DFT results

## CsNaCd2P2 (P4mm), on the lattice of CsNaMg2P2
vdW-DF2 results
remark: doubtful: the gap is so narrow that the bands may be crossed or inverted
calculated minimum vertical band gap: 0.242 eV

## rhombohedral zinc scandium aluminum oxide (Zn2Sc3AlO8) (R-3m)
LAK results
calculated band gap: 4.1 eV

## monoclinic cesium selenide (Cs2Se5) (C2/m)
LMBJ results
remark: doubtful
harmonic mean of the directional hole effective masses: 0.932 m_0

## hexagonal NpB2 (neptunium diboride) (P6/mmm)
DFT-PBEsol results
θ_D from the mean sound velocity: 587.8 K

## SnZn5SeTe5 (Cm)
DFT-PBEsol results
ΔH_f: -0.3 eV per atom

## orthorhombic perovskite barium titanate, under +1.8% shear between [001] and [010]
hybrid DFT (HSE06) results
calculated minimum vertical band gap: 4.308 eV
E_strain: 0.181 meV per atom
shear component of the stress tensor: 0.236 GPa
measured: unstrained BaTiO3 (tetragonal, P4mm): smallest direct gap 3.05 eV (single crystal, 298 K, from k^2 extrapolation, optical absorption edge)

## TiNb2Si2C5 (P3m1), on the lattice of ZrNb2Si2C5
DFT-PBEsol results
near-Fermi-level density of states (DOS, window half-width ≈ 0.2 eV): 0.410 states/eV per atom

## tetragonal Nb-Mo-Ga compound NbMoGa6 (P4/mmm), fixed NbMoAl6 cell
DFT (LDA) results
net spin moment: 0.0 μ_B/atom

## tetragonal sodium lutetium rhodium antimonide (NaLuRhSb) (P4222)
PET-MAD-S 1.6 (machine-learned potential) results
atomic volume: 21 Å3/atom

## orthorhombic Cu2MnSnS4 (copper manganese tin sulfide) (Fmm2)
DFT (r2SCAN) results
net spin moment: 0.0 μ_B/atom
measured: Cu2MnSnS4 (I-42m): saturation moment per atom 0.5875 μB (in a saturating field, 1.4 K, vibrating-sample magnetometry)

## orthorhombic hafnium tantalum carbide (HfTa2C) (Amm2)
DFT-PBEsol results
calculated band gap: 0.0 eV

## monoclinic hafnium chromium nitride (Hf5CrN6) (C2/m)
DFT-PBEsol results
remark: not the ground state
atomic volume: 11 Å3/atom

## tetragonal VGe2 (vanadium digermanide) (I4/mmm)
CHGNet 0.3.0 (machine-learned potential) results
atomic volume: 15 Å3/atom

## rhombohedral ZrBiLaCaO6 (R3)
r2SCANh results
calculated band gap: 4.6 eV

## orthorhombic tantalum niobium tungsten selenide (TaNb2WSe8) (Pmm2)
OFR2 results
calculated band gap: 0.0 eV

## Sr4ZnCdPb4O2S12 (P-4)
hybrid DFT (HSE06) results
volumetric mass density: 4.640 g/cm^3
mean nearest-neighbor separation: 2.397 angstrom
cell length a: 9.898 angstrom
unit cell dimension c: 6.480 angstrom
mean first-shell distance at the Pb site: 2.149 angstrom

## SrAuAs (P-6m2)
DFT (r2SCAN) results
near-Fermi-level density of states (DOS, window half-width ≈ 0.2 eV): 0.197 states/eV per atom
mean Fermi velocity ⟨v_F⟩: 3.799 10⁵ m/s
G_VRH: 32.79 GPa
VRH Young's modulus: 83.85 GPa
second-order elastic constant C11: 139.8 GPa
second-order elastic constant C12: 65.02 GPa

## tetragonal lanthanum iridium oxide (La2IrO5) (I4/m), pressure: 7.5 GPa
PET-OMAD-S (machine-learned potential) results
atomic volume: 14 Å3/atom

## monoclinic Sn4K4As2SbP (Cm)
DFT (r2SCAN) results
electron effective mass: 0.13 m_0

## tetragonal strontium platinum lithium arsenide (Sr2Pt3LiAs4) (P-4m2)
PET-OMAD-S (machine-learned potential) results
atomic volume: 20 Å3/atom

## W4S6TeSe (Pm)
DFT (LDA) results
calculated band gap: 0.6 eV

## rhombohedral indium aluminum oxide (InAlO3) (R3c), -3% (10-10) biaxial strain, out-of-plane dimension fixed
DFT (r2SCAN) results
calculated band gap: 3.3 eV

## C18H10Cl2O2S2 (P-1), at 4 GPa
DFT (LDA) results
remark: doubtful
harmonic mean of the directional hole effective masses: 2.708 m_0

## InAl3PAs3 (Pmm2)
hybrid DFT (HSE06) results
cell length a: 4.046 angstrom
unit-cell parameter b: 4.046 angstrom
unit cell dimension c: 11.47 angstrom
volumetric mass density: 3.993 g/cm^3
mean nearest-neighbor separation: 2.456 angstrom
minimum first-shell distance around In: 2.599 angstrom

## rhombohedral SnGeO3 (R-3), +2% axial strain in the [11-20] direction
r2SCAN+rVV10 results
cell length a: 4.934 angstrom
unit cell dimension c: 20.60 angstrom
volumetric mass density: 5.421 g/cm^3
mean nearest-neighbor separation: 1.937 angstrom
minimum first-shell distance around O: 1.886 angstrom
maximum first-shell O–neighbour separation r_max: 1.910 angstrom

## trigonal Ag2MgC2O6 (P-3)
DSH results
calculated band gap: 5.4 eV

## monoclinic cobalt palladium telluride (Co3PdTe8) (C2/m), +1.6% axial strain in the [010] direction
DFT (r2SCAN) results
cell length a: 11.08 angstrom
unit-cell parameter b: 7.805 angstrom
unit cell dimension c: 8.643 angstrom
volumetric mass density: 7.561 g/cm^3
mean nearest-neighbor separation: 2.562 angstrom
minimum first-shell distance around Co: 2.544 angstrom

## CoPtPd2Si5 (P3m1)
DFT-PBEsol results
atomic volume: 15 Å3/atom

## hexagonal PbS (lead sulfide) (P63mc), -1% equibiaxial strain in (0001)
rev-vdW-DF2 results
E_strain: 1.007 meV per atom
mean biaxial stress (tension positive): -0.527 GPa

## triclinic GaAlAg2SSe3 (P1)
DFT-PBEsol results
bulk modulus K: 49 GPa

## In3GaSe4 (R3m), +2% biaxial strain in the (0001) plane
HSE06+D3 results
cell length a: 4.033 angstrom
unit cell dimension c: 50.51 angstrom
volumetric mass density: 5.113 g/cm^3
mean nearest-neighbor separation: 2.616 angstrom
minimum first-shell distance around In: 2.631 angstrom
maximum first-shell In–neighbour separation r_max: 2.791 angstrom

## tetragonal cobalt gallium germanide (CoGaGe) (P4/nmm)
DFT-PBEsol results
second-order elastic constant C13: 84.93 GPa
second-order elastic constant C33: 312.3 GPa
second-order elastic constant C44: 76.46 GPa
maximum site-projected spin moment: 0.500 μB
magnetocrystalline anisotropy energy (MAE, easy axis positive): 0.020 meV per atom
E_MCA/V (easy axis positive): 0.224 MJ/m³